Calculated properties

| Formula | Space group | observed | Method | E<sub>form</sub> [eV/atom] |
|---|---|---|---|---|
| wurtz-stannite Cu<sub>2</sub>MgSiS<sub>4</sub> | - | - | SCAN | -0.85 |
| Ni2MnGa | Fm-3m | formation enthalpy -119 kJ/mol (give or take 0.04, by high-temperature direct reaction calorimetry) | BLYP | -0.20 |